First-principles data

## Co5Ge (space group P-3m1)
SCAN+rVV10 results
remark: doubtful: it includes the strain energy of another functional's geometry
energy of formation: -0.12 eV per atom

## Ti6In2C (space group Fm-3m)
PBEsol results
energy of formation: -0.38 eV per atom

## Zr3PtPdNiAl3 (space group P-62c)
LDA results
density of states within about 0.4 eV of the Fermi level: 0.504 states/eV per atom

## ordered InGa0.5Al0.5O3 (space group Cm), +1% biaxial (010) strain at constant perpendicular cell length
r2SCAN results
mean distance to the nearest neighbour: 1.922 Å
shortest distance from O to its first shell of neighbours: 1.786 Å
longest distance from O to its first shell of neighbours: 2.189 Å

## Ge (space group P4_32_12)
HSE06 results
computed band gap: 1.01 eV

## Cu2Ni3Sn2 (space group Cm), [100], [010] shear strain component = +3%
r2SCAN results
mean distance to the nearest neighbour: 2.453 Å
shortest distance from Ni to its first shell of neighbours: 2.403 Å
longest distance from Ni to its first shell of neighbours: 2.674 Å

## Ca2Sc2O5 (space group P4/mmm)
mBEEF results
energy of formation: -3.35 eV per atom

## HfZr2S6 (space group P-31m)
GW (G0W0 from r²SCAN) results
computed band gap: 1.90 eV

## BaGa2B2S7 (space group R32)
TM results
remark: doubtful
hole mass (harmonic mean over directions): 4.621 m_e

## ordered ZrSnS2.5Se1.5 (space group P3m1)
PET-OMat-S+D3(BJ) (machine-learned potential) results
shear modulus (Hill average): 20.71 GPa
Young's modulus (Hill average): 52.89 GPa
elastic constant C11: 124.5 GPa
elastic constant C12: 36.25 GPa
elastic constant C13: 15.14 GPa
elastic constant C33: 38.46 GPa

## TaMo3Se6Te2 (space group Cm), uniaxially strained by +2% along [100], zero transverse strain
r²SCAN+D3(BJ) results
density of states within about 0.4 eV of the Fermi level: 0.376 states/eV per atom
energy relative to the unstrained cell: 1.211 meV/atom
uniaxial stress, positive in tension: 0.831 GPa

## Lu2Nb2SiO9 (space group C2/m)
PBEsol results
remark: doubtful: the gap is so narrow that the bands may be crossed or inverted
computed band gap: 0.13 eV

## ZrSeTe (space group P2_1/m)
rev-vdW-DF2 results
energy of formation: -1.12 eV per atom

## Co2PdNi9 (space group P4/mmm)
SevenNet-0 (machine-learned potential) results
shear modulus (Hill average): 70.16 GPa
Young's modulus (Hill average): 190.0 GPa
elastic constant C11: 262.5 GPa
elastic constant C12: 195.2 GPa
elastic constant C13: 191.2 GPa
elastic constant C33: 270.8 GPa

## 3C-SiC, (111)-plane biaxial strain: +2%
PBEsol results
static permittivity: 10.6
lab value: unstrained SiC (cubic, F-43m): static permittivity = 9.72 (298 K, infrared)

## Pd3Sn (space group Fm-3m)
LAK results
computed band gap: 0.00 eV

## Lu5Ru4In (space group P4/mmm), fixed Sc5Ru4In cell
r2SCAN results
bulk modulus: 174 GPa

## Cu3Au-type Ni3Sn
r2SCAN results
remark: doubtful: the average over energy may be far from the value at the Fermi level itself, and can even change the other way
density of states within about 0.2 eV of the Fermi level: 0.677 states/eV per atom

## Ag2SnBiTe4 (space group Imma), Imma order with 62% unlike pairs
r²SCAN-L results
remark: doubtful: it includes the strain energy of another functional's geometry
energy of formation: -0.13 eV per atom

## C24H16F4I2N2 (space group P-1)
PET-OMat-S+D3(BJ) (machine-learned potential) results
volume: 11.5 Å³ per atom
lab value: volume = 11.66 Å³/atom (173 K, diffraction)

## BaY2Hg4 (space group Immm)
r2SCAN results
density of states within about 0.2 eV of the Fermi level: 0.692 states/eV per atom

## PbCdSTe (space group R3m), +1.5% biaxial strain in the (0001) plane
PBEsol results
energy relative to the unstrained cell: 2.963 meV/atom
mean in-plane stress, positive in tension: 1.226 GPa

## ScAgCd2 (space group Fm-3m)
SevenNet-l3i5 (machine-learned potential) results
energy of formation: -0.22 eV per atom

## ordered CaAl1.5Ga0.5Te4 (space group C2)
r2SCAN results
energy of formation: -0.86 eV per atom